{"compound": "orthorhombic tridymite (SiO2)", "space_group": "C2221", "method": "rigid-ion Morse (force field)", "cell volume per atom [Å³ per atom]": 15, "measured": "volume 15.08 Å³/atom (diffraction)"}
{"compound": "trigonal Cu3Mn9C2N", "space_group": "P-3m1, trigonal", "method": "PBEsol", "cell volume per atom [Å³ per atom]": 11}